Simulation summary

crystal  space group  case  expt.  theory  result
SrCrF$_{4}$  I4/mcm  -  -  r2SCAN+U and HSE06  highest polar LO phonon frequency 570 cm-1
SrIr2P2  P3221  at 300 K  -  r²SCAN  cubic-to-harmonic force ratio in percent at classical thermal displacements 16; percentage share of four-phonon interactions in the scattering of heat-conducting phonons 3; wave-like tunneling share of κ$_{L}$ in percent 2
Cu$_{2}$InO$_{4}$  I4$_{1}$/a  -  -  r²SCAN  centroid of the Cu-projected phonon DOS 257 cm-1; centroid of the In-projected phonon DOS 149 cm-1; centroid of the O-projected phonon DOS 450 cm-1
reidite-type hafnium silicate  -  at 300 K  HfSiO4 (I41/amd): thermal conductivity 11 W/(m K) (polycrystal, 295 K), thermal conductivity 13.3 W/(m K) (polycrystal, 97.6% dense, 303 K, laser flash and hot disk)  r²SCAN  κ$_{lat}$ (a axis) 18 W/mK; κ$_{lat}$ (b axis) 18 W/mK; κ$_{lat}$ (c axis) 11 W/mK